Computed values

crystal; space group; system; theory; remark; volume [A^3/atom]; expt.
ethenetetracarbonitrile; P21/c, monoclinic; at p = 2 GPa; HSE06+D3(BJ); -; 13.4; -
gold nickel antimonide (AuNiSb); F-43m, cubic; -; MS2; -; 17.7; -
CsKRbLaI6; R3; -; LDA; -; 47.9; -
ZrSnPt3Se10; P3m1; at 1.5 GPa; GFN1-xTB (tight binding); doubtful: it relaxed to a cell whose proportions differ from the given one's by over 8%; 19.6; -
Pd-Sn compound Pd5Sn; C2/m, monoclinic; -1.5% biaxial strain parallel to (010); PBEsol; -; 15.1; -
RbPtO6Cl; P312, trigonal; -1% strain applied along the [0001] axis; r2SCAN+rVV10; -; 14.3; -
barium zirconium lead oxide (Ba4Zr3PbO12); Im-3m, cubic; -0.8% strain applied along the [111] axis; SevenNet-l3i5 (machine-learned potential); -; 15.5; -
RbClF; I4/mmm, tetragonal; -; PBEsol+D3(BJ); -; 23.1; -
LaCS; C2/m, monoclinic; -; r2SCAN; -; 22.5; -
L12 Au3Cu; -; +1% biaxial strain parallel to (110); EAM (force field); -; 15.4; unstrained Au3Cu (Pm-3m): volume = 17.07 Å³/atom (diffraction)
Ta-V-W compound Ta2V3W; R-3m, rhombohedral; -; LDA; -; 14.9; -
BaSe2S; P-421m; -; r2SCAN; -; 28.2; -